[r²SCAN+U] CdFe2(AsO4)2(OH)2 (P21/c, monoclinic): magnetic moment = 0.0 μB per atom
[DFT-HSE06] CdGe2I6 (P-31m): assured density-of-states mass of the holes in HSE06 = 0.81 mₑ, mean hole mass within the layers in HSE06 = 1.031 mₑ
[strained cells' levels (r²SCAN, without spin-orbit coupling)] BaSnS3 (Pnma, orthorhombic): holes' deformation potential = 1.7 eV
[r²SCAN+U] LiMnP2O7 (P21): volume = 12 Å³ per atom; vs experiment: volume = 11.58 Å³/atom (diffraction)
[DFT-r2SCAN] ordered Cd0.75Zn0.25S (I-42m, tetragonal): formation energy = -0.8 eV per atom
[HSEsol] Sr2MgSb2 (Cmc21, orthorhombic): electronic permittivity = 8.30, lowest optical vibration at Γ = 61 cm⁻¹, highest vibration at Γ, with the longitudinal shift = 275 cm⁻¹
[r²SCAN, of the electrons alone, at long wavelengths] CuMgInTe3 (C2221, orthorhombic): refractive index = 2.931, birefringence = 0.177
[DFT-r2SCAN] ZnInCl3 (P1, triclinic): density = 3.36 g/cm³, energy above competing phases = 6 meV/atom, cohesive energy = 2.77 eV/atom
[DFT-HSE06] AgGa3As2Se2 (P-4m2, tetragonal): formation energy = -0.5 eV per atom
[DFT-r2SCAN] Ca3ZnO4 (100) surface (Cm, monoclinic) (remark: may be polar): surface energy = 0.8 J/m²
[DFT-r2SCAN] orthorhombic SrSnO3 (Pnma, orthorhombic): volume = 13 Å³ per atom; vs experiment: volume = 13.07 Å³/atom (diffraction)
[Boltzmann equation in the hybrid HSE06+D3] SiSe (Cmc21, orthorhombic) (remark: relaxed again to a b axis 7% shorter than its try's): ratio of the best direction's lattice thermal conductivity to the worst's at 300 K by the Boltzmann equation in HSE06 = 10.42, share of the lattice thermal conductivity that is tunnelling between modes at 300 K by the Boltzmann equation in HSE06 = 0.47 %, mean width of the phonons, as a share of their frequency, at 300 K by the Boltzmann equation in HSE06 = 1.20 %, lattice thermal conductivity in its worst direction at 300 K by the Boltzmann equation in HSE06 = 1.67 W/(m K), mean lattice thermal conductivity in HSE06 at 300 K = 11.1 W/(m K)